Calculated properties

monoclinic S5 Ta1 V1 (P2/m), at 4 GPa by PBEsol => volume 18.5 Å³/atom
rhombohedral B1 In1 P2 (R3m) by PET-MAD-S 1.6 (machine-learned potential) => lowest optical phonon at the zone centre (negative if imaginary) 102.0 cm⁻¹
monoclinic Au1 I4 Li1 (P2_1/c), (001) plane strained biaxially by +1% by PBE+D3(BJ) => volume 32.3 Å³/atom [expt.: unstrained Au1 I4 Li1 (P21/c): volume 33.09 Å³/atom (diffraction)]
rhombohedral Ag1 Na1 Nb2 O6 (R3) by vdW-DF2 (remark: doubtful: it includes the strain energy of another functional's geometry) => formation energy -2.51 eV/atom
tetragonal Mo1 O6 W1 (P4/n), [100] axis strained uniaxially by -1.5% by PBE (remark: doubtful: the result may have an error that comes from the set-up or the analysis) => electron effective mass 0.26 m_e
GeSe2 (Ibam) by PBE+D3(BJ) => electron effective mass 0.42 m_e
tetragonal Bi1 O6 Pb2 Ta1 (P4/mmm) by PBEsol => formation energy -1.58 eV/atom
tetragonal Ba1 Fe1 Hf1 O4 (I4mm) by PBEsol => magnetic moment 0.35 μB/atom
tetragonal Hf3 O8 Zr1 (P-4m2) by GW (G₀W₀@PBE) => theoretical band gap 6.10 eV
monoclinic I2 Mn1 (C2/m), [010] axis strained uniaxially by +2.4% by LDA => volume 31.2 Å³/atom
monoclinic Al3 As2 O12 P1 (C2) by PBE => lattice constant a 8.801 Å, lattice constant b 5.154 Å, lattice constant c 11.36 Å, density 2.925 g/cm³, mean distance to the nearest neighbour 1.667 Å, β of the conventional cell 90.35 °
monoclinic Mo4 S7 Se1 (Cm), +1.5% uniaxial deformation along [010], cell otherwise fixed by PBEsol => theoretical smallest direct gap 1.316 eV
rhombohedral Ge2 S1 Te1 (R3m), (10-10) plane strained biaxially by +1% by MACE-MPA-0 (machine-learned potential) => energy relative to the unstrained cell 0.566 meV/atom, mean in-plane stress, positive in tension 0.382 GPa
wurtzite GeC, initialized in the wurtzite phase by SevenNet-0 (machine-learned potential) => volume 12.2 Å³/atom
rhombohedral Al3 In1 P4 (R3m) by PBE => volume 22.2 Å³/atom
cubic Co1 Ni3 W8 (Pm-3m) by r2SCAN => magnetic moment 0.24 μB/atom